Simulation summary

Compound  Symmetry  Case  lab value  Method  Remark  Result
gray selenium (Se)  -  -1.2% biaxial strain in the (10-10) plane  unstrained Se (P3221): smallest direct gap 1.95 eV (at an unstated temperature)  HSE06@PBE  -  theoretical smallest valence-to-conduction band gap at the same k-point 1.182 eV
BaSrNiWO6  F-43m  -0.8% uniaxial strain along [001]  -  PBEsol  -  maximum local spin moment 1.577 μ_B; ΔE vs. the undeformed cell 0.531 meV per atom; applied uniaxial stress (σ > 0 for tension) -1.518 GPa
Li6SiMoO8  Pm  -  -  HSE06@PBE  -  theoretical bandgap energy 4.65 eV
GeS  F-43m  -  -  PET-MAD-S 1.6 (machine-learned potential)  -  ΔE relative to the B1 phase 272.4 meV per atom
AgInI2  -  2D form  -  LAK  -  ionization potential (IP) 5.69 eV
Mo2CuCo  P3m1  -  -  PBEsol  doubtful: the average over energy may be far from the value at the Fermi level itself, and can even change the other way  density of states within about 0.2 eV of the Fermi energy 0.888 states/eV per atom
HfSnS4  Imma  -  -  SCAN  doubtful: it includes the strain energy of another functional's geometry  formation energy from the elements -1.06 eV/atom
Li2Co3BiO8  R-3m  -  -  PBE+U  -  cell volume per atom 10.5 Å^3/atom
ZnCdTe2  P-4m2  +2.4% biaxial strain in the (001) plane  -  LDA  -  theoretical bandgap energy 0.83 eV
ordered Ta1.5Nb0.5O5  Pm  -  -  PBEsol  -  length of lattice vector a 3.888 Å; b lattice parameter 3.834 Å; length of lattice vector c 12.97 Å; crystallographic density D_x 6.836 g cm⁻³; average distance from each atom to its closest neighbor 1.893 Å; cell angle beta (conventional cell) 90.06 degrees
SnGeSSe  Pm  -  -  rVV10  -  cell volume per atom 25.7 Å^3/atom
HgCd3S3Se  P3m1  -  -  AM05  -  cell volume per atom 26.1 Å^3/atom
Pb3Ti2SnO9  P4/mmm  at 12 GPa  -  MACE-MPA-0 (machine-learned potential)  -  cell volume per atom 12.2 Å^3/atom
Ga4N3Sb  P3m1  at 1 GPa  -  r2SCAN+rVV10  -  cell volume per atom 15.0 Å^3/atom
Li8Se3O  Pm-3m  -  -  RPBE  -  cell volume per atom 16.0 Å^3/atom
β-tridymite SiO2  P6_3/mmc  -2.4% uniaxial strain along [11-20]  -  non-SCC DFTB (tight binding)  -  ΔE vs. the undeformed cell 4.634 meV per atom; applied uniaxial stress (σ > 0 for tension) -3.809 GPa